Simulation summary

When VO2(M1) (P21/c) (u: 7.5, double counting: following, bands: pbesol, kelvin: 600) is calculated with PBEsol+DMFT at 600 K with U = 7.5 eV, paramagnetic, the paramagnetic DMFT band gap is 0.0 eV, the DMFT long-time local moment along one axis in the paramagnetic state, maximum over sites is 0.92 μ_B and the maximum DMFT instantaneous local moment √⟨m_z²⟩ is 1.56 μ_B. Experimentally, VO2 (monoclinic M1, P21/c) has a band gap of 0.6 eV. When BaMn2Sb2 (I4/mmm) is calculated with r2SCAN+rVV10, the largest local moment is 4.13 μ_B, the saturation magnetization is 0.00 T and the energy of the lowest non-ferromagnetic order relative to the ferromagnetic state is -308 meV per magnetic atom. In the lab, it shows an ordered moment of 3.83 μB (tetragonal ThCr2Si2-type, single crystal, for Mn, 6 K, single-crystal neutron diffraction).